Calculated properties

HSE12s predicts that Fe3Pt6Mn2Ni (space group C2/m) (remark: not the ground state) has an atomic volume of 14.9 Å³/atom.
HSE predicts that AlGaInAs3 (space group P3m1) has an atomic volume of 24.7 Å³/atom.
GGA-PBEsol predicts that GaEr3O (space group Pm-3m) has an atomic volume of 20.1 Å³/atom.
MACE-MPA-0 (machine-learned potential) gives CrRh2 (space group P-62m) an atomic volume of 13.3 Å³/atom.
GGA-PBEsol gives BiKO2 (space group C2/c) an atomic volume of 18.8 Å³/atom. Experimentally, it has a volume of 18.92 Å³/atom (diffraction).
GGA-PBEsol gives Ba2MgN6Ge6O6 (space group R-3) an atomic volume of 14.7 Å³/atom.
HSE gives Pb3SnSe2Te2 (space group Cm) an atomic volume of 31.5 Å³/atom.
HSE gives MgHgZn2Te4 (space group Fmm2) an atomic volume of 31.6 Å³/atom.
r²SCAN gives Zn4Cd2S3Se3 (space group Cm) an atomic volume of 23.0 Å³/atom.
PET-OMat-S (machine-learned potential) gives MoTaSi2C4 (space group P3m1) an atomic volume of 12.0 Å³/atom.
r²SCAN predicts that CrMo3C2N2 (space group P3m1) has an atomic volume of 9.7 Å³/atom.
PET-OMat-S (machine-learned potential) predicts that Co2Fe7 (space group P-3m1) has an atomic volume of 11.5 Å³/atom.
SevenNet-0+D3(BJ) (machine-learned potential) gives LaLuO2Bi2S4 (space group Imma) an atomic volume of 21.5 Å³/atom.
GGA-PBEsol gives Ga2Tl2S3Te (space group Pm) an atomic volume of 24.3 Å³/atom.
rigid-ion Morse (force field) gives TiMgLi2O4 (space group I-4m2) an atomic volume of 9.3 Å³/atom.
GAM predicts that Ga3Ni2Ca2 (space group C2/m) has an atomic volume of 18.9 Å³/atom.
GGA-PBEsol gives Nb3Ag2Se6Te (space group Amm2) an atomic volume of 21.4 Å³/atom.
BEEF-vdW predicts that GaNb2B (space group P6_3/mmc) has an atomic volume of 15.3 Å³/atom.
HSE predicts that TiHfCd2O6 (space group R3) has an atomic volume of 12.5 Å³/atom.
r²SCAN predicts that Y2BiTe (space group R-3m) has an atomic volume of 30.5 Å³/atom.
r²SCAN predicts that AlFeRuTi (space group F-43m) has an atomic volume of 13.2 Å³/atom.
SevenNet-0 (machine-learned potential) gives Hf4Zr2CO2 (space group C2/m) an atomic volume of 16.0 Å³/atom.
GGA-PBEsol predicts that SmOBr (space group P4/nmm) has an atomic volume of 20.1 Å³/atom. Experimentally, SmOBr (P4/nmm) has a volume of 20.50 Å³/atom (diffraction).
r²SCAN gives CdHgS2 (space group Pmc21) an atomic volume of 25.7 Å³/atom.
GGA-PBEsol predicts that CdCa2PAs (space group Cmc2_1) has an atomic volume of 23.9 Å³/atom.
PET-OMat-S (machine-learned potential) gives Au4HfSc (space group C2/m) an atomic volume of 18.7 Å³/atom.
r²SCAN predicts that Al3Ni3Fe2 (space group Amm2) (remark: doubtful) has an atomic volume of 11.8 Å³/atom.
r²SCAN gives 3R-InCuO2 an atomic volume of 13.7 Å³/atom. In experiments on it, the volume is 13.60 Å³/atom (diffraction).
MACE-MPA-0 (machine-learned potential) gives TiNi (space group P31m) an atomic volume of 13.5 Å³/atom. Measurements on TiNi (P21/m) find a volume of 13.64 Å³/atom (diffraction).
PET-MAD-S 1.6 (machine-learned potential) predicts that NbTa2 (space group P-3m1) has an atomic volume of 18.2 Å³/atom.
r²SCAN gives ZnPtZr (space group P-62m) an atomic volume of 17.4 Å³/atom.
GGA-PBEsol gives CaY2Au2CuIn3 (space group Amm2) an atomic volume of 21.6 Å³/atom.